| Compound | Symmetry | Case | experiment | Method | Atomic volume [Å^3/atom] |
|---|---|---|---|---|---|
| TlSrI3 | Pnma | - | - | r²SCAN+rVV10 | 40.1 |
| CsAgHg2I6 | P1 | treated as non-magnetic | - | r²SCAN+rVV10 | 40.8 |
| Cd3Mn2O5 | R-3m | - | - | r²SCAN+U | 12.2 |
| Mn7O8 | P-42m | - | - | r²SCAN+U | 13.8 |
| (C2H6SBr)2(TeBr6) | P-1 | - | - | rev-vdW-DF2 | 18.5 |
| AgAuF4 | I4/mcm | - | volume = 15.12 Å³/atom (diffraction) | vdW-DF3-opt2 | 14.8 |
| CsMgScF6 | F-43m | - | - | r²SCAN | 15.5 |
| Mg6As2O11 | P-1 | - | - | GGA-PBE | 11.1 |
| Na2AuP | Cmcm | - | - | GGA-PBE | 22.1 |
| SOBr2 | P21/c | - | - | r²SCAN+D4 | 26.8 |
| RbScTe2 | R-3m | - | - | r²SCAN | 34.3 |
| KSnAs | P63mc | - | volume = 31.21 Å³/atom (diffraction) | r²SCAN | 32.0 |